Computed values

[GFN1-xTB (tight binding)] Ge5Si3 (space group R3m): mean atomic volume = 23.4 A^3/atom
[EAM (force field)] Fe-Co-Pt-Ni compound Fe5Co2PtNi2 (space group P4/mmm) (remark: doubtful: it relaxed to a cell whose proportions differ from the given one's by over 8%): bulk modulus B = 174 GPa
[GFN1-xTB (tight binding)] β-trisilicon tetranitride, at a pressure of 15 GPa: hole effective mass (harmonic mean over directions) = 1.592 m_0
[PET-OMat-S (machine-learned potential)] lithium scandium cobalt hydride LiScCoH5 (space group P4/nmm), (001) in-plane biaxial strain of -1.5%: frequency of the lowest Γ-point optical mode (negative values denote imaginary frequencies) = 145.8 cm^-1
[PBEsol] hafnium zirconium selenide HfZr3Se8 (space group Pmm2): enthalpy of formation = -1.08 eV per atom
[PBE] 18R-zinc monosulfide (space group R3m): lattice parameter a = 3.849 Å, lattice constant c = 56.64 Å, density = 4.008 g/cm^3, average nearest-neighbor distance = 2.357 Å, d_min(Zn–any atom) = 2.357 Å; vs measured: a = 3.82, c = 65.52 Å (21R); ZnS (wurtzite, P63mc): density = 4.087 g/cm³ (298 K, artificial, 0.15% Fe total impurity)
[PBE0@PBE] magnesium mercury zinc sulfide MgHg3Zn4S8 (space group Pm): calculated lowest direct bandgap = 2.478 eV
[GW (G0W0@PBE)] α-aluminum trihydride, uniaxial [0001] strain of -1%: calculated lowest direct bandgap = 4.492 eV; vs measured: unstrained AlH3 (R-3c): optical gap = 3.72 eV (powder, UV-vis diffuse reflectance absorption edge)
[SCAN] scandium gallium aluminum oxide Sc2GaAlO6 (space group R3) (remark: doubtful): hole effective mass (harmonic mean over directions) = 1.095 m_0
[PET-MAD-S 1.6 (machine-learned potential)] Cd3SeTe2 (space group P3m1), uniaxial [0001] strain of -1%: energy difference ΔE with respect to the unstrained lattice = 0.543 meV per atom, uniaxial stress (tension positive) = -0.496 GPa
[r²SCAN] hafnium zirconium titanium oxide HfZrTi2O8 (space group P2): mean atomic volume = 11.3 A^3/atom
[LDA] rutile tin(IV) oxide, at a pressure of 4 GPa: CBM effective mass = 0.21 m_0; vs measured: SnO2 (P42/mnm) at ambient pressure: electron mass = 0.3 m_e (density-of-states)